Simulation summary

Compound & Symmetry & Case & Method & Remark & Result & expt. \\
\hline
In2AlN3 & Cmc21 & at 20 GPa & PBE & - & a-axis length 3.273 Å; cell length b 17.34 Å; unit-cell edge length c 5.303 Å; calculated density 6.593 g/cc; average nearest-neighbor distance ⟨d_NN⟩ 1.969 Å; minimum distance from In to its nearest neighbors 2.074 Å & - \\
herzenbergite (stannous sulfide) & - & -2.4% (100) biaxial strain & rVV10 & - & frequency of the lowest Γ-point optical mode (negative values denote imaginary frequencies) 33.00 1/cm & - \\
ErAgOS & No. 119 & - & SevenNet-l3i5 (machine-learned potential) & - & ΔE_f -1.53 eV/atom & - \\
In3Ga5As8 & P3m1 & - & PBE & - & calculated density 5.165 g/cc; average nearest-neighbor distance ⟨d_NN⟩ 2.535 Å; a-axis length 4.171 Å; unit-cell edge length c 27.58 Å; average distance from the As site to its 4 nearest neighbors 2.566 Å & - \\
Ta2GeSn & No. 187 & - & PBEsol & - & calculated energy gap 0.00 eV & - \\
KLaTiO4 & P4/nmm & +1.6% biaxial strain in the (001) plane & r²SCAN & - & a-axis length 3.900 Å; unit-cell edge length c 13.26 Å; calculated density 4.772 g/cc; average nearest-neighbor distance ⟨d_NN⟩ 2.124 Å; minimum distance from La to its nearest neighbors 2.330 Å; maximum first-shell bond length around lanthanum 2.799 Å & unstrained KLaTiO4 (P4/nmm): a = 3.841, c = 13.47 Å (298 K, diffraction) \\
In2GaAlN4 & P3m1 & +1.6% biaxial strain in the (0001) plane, other dimensions held & HSE06@PBE & - & calculated energy gap 1.45 eV & - \\
CuPt-type InGaAs2 & - & +3.6% (0001) biaxial strain & PBEsol & - & energy relative to the unstrained structure 24.15 meV/atom; average in-plane stress (tensile positive) 4.084 GPa & - \\
barium lanthanum niobium oxide Ba2LaNbO6 & No. 12 & - & PBEsol & - & conduction-band effective mass 0.78 m_e & - \\
PbBr2 & Pnma & - & r2SCAN+rVV10 & - & volume per atom 35.7 Å^3/atom & - \\
strontium zirconium lead oxide Sr2ZrPbO6 & No. 225 & - & PBEsol & - & K_0 146 GPa & - \\
H2ZnO2 & - & sheet & r²SCAN & - & IP 4.07 eV & - \\
CrTiCN & No. 47 & +1.2% (001) biaxial strain & PBE & - & a-axis length 3.012 Å; cell length b 3.069 Å; unit-cell edge length c 4.157 Å; calculated density 5.441 g/cc; average nearest-neighbor distance ⟨d_NN⟩ 2.079 Å; minimum distance from C to its nearest neighbors 2.079 Å & - \\
yttrium lutetium aluminum oxide YLuAl2O6 & No. 121 & at a pressure of 10 GPa & PET-OMat-S (machine-learned potential) & - & frequency of the lowest Γ-point optical mode (negative values denote imaginary frequencies) -191.8 1/cm & - \\
HfZrGe2O8 & No. 119 & - & SevenNet-l3i5 (machine-learned potential) & - & c44 79.89 GPa; Hill-averaged Poisson ratio 0.314; isotropic aggregate V_P 7.017 km/s; polycrystalline shear wave velocity 3.651 km/s; elastic-constant Debye temperature T_D 531.3 K & - \\
strontium hafnium titanium oxide Sr2HfTiO6 & No. 123 & - & PBEsol & - & volume per atom 12.8 Å^3/atom & - \\
CdI2-type platinum(IV) selenide & - & uniaxial [1-100] strain of -3% & LDA & - & N(E) within ~0.2 eV of E_F 0.256 states/eV per atom; energy relative to the unstrained structure 8.127 meV/atom; σ_uniaxial (tensile > 0) -4.236 GPa & - \\
Ga2PAs & No. 156 & -1% (10-10) biaxial strain & PBEsol & - & calculated energy gap 0.74 eV & unstrained GaP0.5As0.5 (alloy, F-43m): band gap 2.05 eV \\
intermetallic Ag2CuBi & No. 156 & - & BLYP & doubtful & mean magnitude of the group velocity on the Fermi surface 8.285 10⁵ m/s & - \\
BaSrTi2O6 & P4/mmm & +1.2% biaxial strain in the (110) plane & PBEsol & - & conduction-band effective mass 0.56 m_e & - \\
SnGeBi4Se8 & - & 2D sheet, in-plane ε_xx = ε_yy = +1% & vdW-DF-cx & doubtful & E_vac − E_F 5.75 eV & - \\
strontium indium vanadium sulfide Sr2InVS6 & No. 25 & at a pressure of 8 GPa & PET-OMAD-S (machine-learned potential) & - & volume per atom 20.8 Å^3/atom & - \\
MoSSe & No. 187 & - & LDA & doubtful: it includes the strain energy of another functional's geometry & energy difference ΔE with respect to the P3m1 ordered configuration 2.667 meV/atom & - \\
intermetallic NbMoRu6 & No. 123 & +1% (001) biaxial strain & PET-OMat-S (machine-learned potential) & - & energy relative to the unstrained structure 2.993 meV/atom; average in-plane stress (tensile positive) 3.278 GPa & - \\